## CuAu-ordered GaAlAs2 (P-4m2), +1.5% uniaxial strain along [100]
GFN1-xTB (tight binding) results
mean atomic volume: 23 Å³ per atom

## InGaScAlO6 (Cm), -1.2% biaxial strain in the (001) plane
DFT (PBEsol) results
mean atomic volume: 12 Å³ per atom

## BaCaHf2O6 (barium calcium hafnium oxide) (Pmm2), under an applied pressure of 6 GPa
DFT (PBEsol) results
mean atomic volume: 13 Å³ per atom

## K2CuAs (Cmcm), at 3 GPa
DFT (PBEsol) results
mean atomic volume: 24 Å³ per atom

## MoSSe (P6_3mc), (0001)-plane biaxial strain: +2.25%
GFN1-xTB (tight binding) results
remark: doubtful: it relaxed to a cell whose proportions differ from the given one's by over 8%
mean atomic volume: 20 Å³ per atom

## hexagonal YGaO3 (P6_3cm)
SevenNet-l3i5 (machine-learned potential) results
mean atomic volume: 13 Å³ per atom

## Zr2GeO6 (I4/mmm)
DFT (r2SCAN) results
mean atomic volume: 10 Å³ per atom

## ordered Cd0.25Mg0.75S (P3m1)
DFT (PBEsol) results
mean atomic volume: 23 Å³ per atom

## TlPbI3 (thallium lead iodide) (Cmcm)
DFT (r2SCAN) results
mean atomic volume: 42 Å³ per atom
expt.: volume 40.81 Å³/atom (diffraction)

## Zr-W compound ZrW (Cmmm)
MACE-MPA-0 (machine-learned potential) results
mean atomic volume: 19 Å³ per atom

## AuSb4 (C2/c)
PET-OMAD-S (machine-learned potential) results
mean atomic volume: 26 Å³ per atom

## AgInAsCl (I212121)
SevenNet-0+D3(BJ) (machine-learned potential) results
remark: doubtful: it relaxed to a cell whose proportions differ from the given one's by over 8%
mean atomic volume: 27 Å³ per atom

## ordered AlP0.5Sb0.5 (Ima2)
DFT (PBE) results
mean atomic volume: 25 Å³ per atom

## PdNi3Ge4 (Pm), at 3 GPa
PET-OMat-S (machine-learned potential) results
mean atomic volume: 14 Å³ per atom

## ordered Si0.625Ge0.375 (P-43m), (110)-plane biaxial strain: -1%
PET-OMat-S (machine-learned potential) results
mean atomic volume: 21 Å³ per atom

## Zn3P2 (zinc phosphide) (Pn-3m)
DFT-LDA results
mean atomic volume: 17 Å³ per atom
expt.: Zn3P2 (P42/nmc): volume 18.59 Å³/atom (diffraction)